First-principles data

Within PET-OMAD-S (machine-learned potential), NbW3 [#221] (remark: doubtful: the cell is unstable against strain in DFT) is found to have an elastic tensor component C11 of 58.30 GPa, an elastic tensor component C12 of 345.4 GPa and an elastic tensor component C44 of -71.78 GPa.
In the lab, LaB6 (Pm-3m) shows a C11 of 474 GPa (single crystal, 200 K, ultrasonic), a C12 of 18 GPa (single crystal, 200 K, ultrasonic) and a C44 of 84 GPa (single crystal, 200 K, ultrasonic). Within PET-OMAD-S (machine-learned potential), LaB6 [#221] is found to have an elastic tensor component C11 of 279.2 GPa, an elastic tensor component C12 of 158.8 GPa and an elastic tensor component C44 of -193.0 GPa.
ScZnSb [#216] was studied in PET-OMat-S (machine-learned potential), where its elastic tensor component C11 equals 53.62 GPa, its elastic tensor component C12 equals 57.03 GPa and its elastic tensor component C44 equals -13.88 GPa.
Within DFT-PBEsol, ZrSiC2 [#160] (remark: doubtful: the cell is unstable against strain in DFT) is found to have an elastic tensor component C11 of 283.4 GPa, an elastic tensor component C12 of 93.17 GPa, an elastic tensor component C13 of 96.33 GPa, an elastic tensor component C33 of 363.1 GPa and an elastic tensor component C44 of -18.63 GPa.
Within PET-OMat-S (machine-learned potential), bct Sn [I4/mmm] is found to have an elastic tensor component C11 of 52.20 GPa, an elastic tensor component C12 of 57.70 GPa, an elastic tensor component C13 of 34.93 GPa, an elastic tensor component C33 of 57.16 GPa and an elastic tensor component C44 of 6.18 GPa.
TaMo3 [#221] was studied in DFT-PBEsol (remark: doubtful: the cell is unstable against strain in DFT), where its elastic tensor component C11 equals -36.26 GPa, its elastic tensor component C12 equals 379.9 GPa and its elastic tensor component C44 equals -160.9 GPa.
rocksalt LaBi was studied in PET-OMAD-S (machine-learned potential), where its elastic tensor component C11 equals 115.1 GPa, its elastic tensor component C12 equals 27.58 GPa, its elastic tensor component C44 equals -3.51 GPa and its Γ-point frequency of the computational cell's topmost phonon branch equals 94.07 cm⁻¹.
Within DFT-PBEsol, BeSnS2 [#156] is found to have an elastic tensor component C11 of 111.3 GPa, an elastic tensor component C12 of 34.54 GPa, an elastic tensor component C13 of 5.78 GPa, an elastic tensor component C33 of 27.35 GPa and an elastic tensor component C44 of -13.30 GPa.
CdSeO3 [R-3c] was studied in DFT-PBEsol (remark: doubtful: the cell is unstable against strain in DFT), where its elastic tensor component C11 equals -128.9 GPa, its elastic tensor component C12 equals 357.0 GPa, its elastic tensor component C13 equals 56.95 GPa, its elastic tensor component C33 equals 78.11 GPa and its elastic tensor component C44 equals 18.06 GPa.
Experiment gives Rb (Im-3m) a C11 of 2.96 GPa (bcc), a C12 of 2.44 GPa (single crystal, 298 K) and a C44 of 1.71 GPa (cubic, single crystal, 170 K). Within PET-OMAD-S (machine-learned potential), Rb [Im-3m] is found to have an elastic tensor component C11 of 4.35 GPa, an elastic tensor component C12 of 4.26 GPa and an elastic tensor component C44 of 1.75 GPa.
HfGeN2 [#187] was studied in PET-OMAD-S (machine-learned potential), where its elastic tensor component C11 equals -252.5 GPa, its elastic tensor component C12 equals 661.9 GPa, its elastic tensor component C13 equals 38.87 GPa, its elastic tensor component C33 equals 336.5 GPa and its elastic tensor component C44 equals 43.49 GPa.
RhPtTi2 [#123] was studied in PET-OMat-S (machine-learned potential) (remark: doubtful: the cell is unstable against strain in DFT), where its elastic tensor component C11 equals 202.4 GPa, its elastic tensor component C12 equals 212.2 GPa, its elastic tensor component C13 equals 130.2 GPa, its elastic tensor component C33 equals 299.2 GPa and its elastic tensor component C44 equals 42.31 GPa.
Measurements on Ti3Al (P63/mmc) at ambient pressure find a C11 of 176.2 GPa, a C12 of 87.8 GPa, a C13 of 62.6 GPa (single crystal, rectangular parallelepiped resonance), a C33 of 218.7 GPa and a C44 of 62.4 GPa. D019 Ti3Al (pressure: 1.5 GPa) was studied in PET-OMAD-S (machine-learned potential), where its elastic tensor component C11 equals -115.3 GPa, its elastic tensor component C12 equals 379.0 GPa, its elastic tensor component C13 equals 70.20 GPa, its elastic tensor component C33 equals 191.1 GPa and its elastic tensor component C44 equals 23.40 GPa.
Within PET-OMat-S (machine-learned potential), TiNb2C [#194] is found to have an elastic tensor component C11 of 167.9 GPa, an elastic tensor component C12 of 231.7 GPa, an elastic tensor component C13 of 85.08 GPa, an elastic tensor component C33 of 266.4 GPa and an elastic tensor component C44 of 25.99 GPa.
Within DFT (r2SCAN), WMoGe [#156] (remark: doubtful: the cell is unstable against strain in DFT) is found to have an elastic tensor component C11 of -100.5 GPa, an elastic tensor component C12 of 556.6 GPa, an elastic tensor component C13 of 196.2 GPa, an elastic tensor component C33 of 341.2 GPa and an elastic tensor component C44 of 48.03 GPa.
Within rev-vdW-DF2, BN [#187] (-3% biaxial strain parallel to (0001)) is found to have an elastic tensor component C11 of 1069 GPa, an elastic tensor component C12 of 330.0 GPa, an elastic tensor component C13 of 17.41 GPa, an elastic tensor component C33 of 37.30 GPa and an elastic tensor component C44 of -13.08 GPa.
IrCuIn2 [#123] was studied in DFT-PBEsol (remark: doubtful: the cell is unstable against strain in DFT), where its elastic tensor component C11 equals 116.6 GPa, its elastic tensor component C12 equals 162.0 GPa, its elastic tensor component C13 equals 134.0 GPa, its elastic tensor component C33 equals 191.5 GPa and its elastic tensor component C44 equals 63.82 GPa.
Within DFT (LDA), GaCuS2 [#156] (remark: doubtful: the cell is unstable against strain in DFT) is found to have an elastic tensor component C11 of 127.0 GPa, an elastic tensor component C12 of 99.91 GPa, an elastic tensor component C13 of 75.53 GPa, an elastic tensor component C33 of 210.1 GPa and an elastic tensor component C44 of 12.29 GPa.
Within PET-OMAD-S (machine-learned potential), GaSbBP3 [#156] (remark: doubtful: the cell is unstable against strain in DFT) is found to have an elastic tensor component C11 of 105.2 GPa, an elastic tensor component C12 of 33.74 GPa, an elastic tensor component C13 of 31.95 GPa, an elastic tensor component C33 of 86.41 GPa and an elastic tensor component C44 of -21.92 GPa.
Within EAM (force field), TiWCo6 [P-6m2] is found to have an elastic tensor component C11 of 149.2 GPa, an elastic tensor component C12 of 274.3 GPa, an elastic tensor component C13 of 112.0 GPa, an elastic tensor component C33 of 303.9 GPa and an elastic tensor component C44 of 41.34 GPa.
TaNbAl2 [Fm-3m] was studied in PET-OMat-S (machine-learned potential) (remark: doubtful: the cell is unstable against strain in DFT), where its elastic tensor component C11 equals -18.61 GPa, its elastic tensor component C12 equals 224.4 GPa and its elastic tensor component C44 equals 40.82 GPa.
Within PET-OMat-S (machine-learned potential), NbGe3 [#139] (remark: doubtful: the cell is unstable against strain in DFT) is found to have an elastic tensor component C11 of 72.75 GPa, an elastic tensor component C12 of 149.2 GPa, an elastic tensor component C13 of 59.98 GPa, an elastic tensor component C33 of 142.5 GPa and an elastic tensor component C44 of -25.95 GPa.
RhPtAl2 [#123] was studied in PET-OMat-S (machine-learned potential), where its elastic tensor component C11 equals 193.8 GPa, its elastic tensor component C12 equals 214.6 GPa, its elastic tensor component C13 equals 141.6 GPa, its elastic tensor component C33 equals 294.6 GPa and its elastic tensor component C44 equals 87.20 GPa.
WNi [#221] was studied in DFT (r2SCAN) (remark: doubtful: the cell is unstable against strain in DFT), where its elastic tensor component C11 equals 149.0 GPa, its elastic tensor component C12 equals 346.8 GPa and its elastic tensor component C44 equals 73.92 GPa.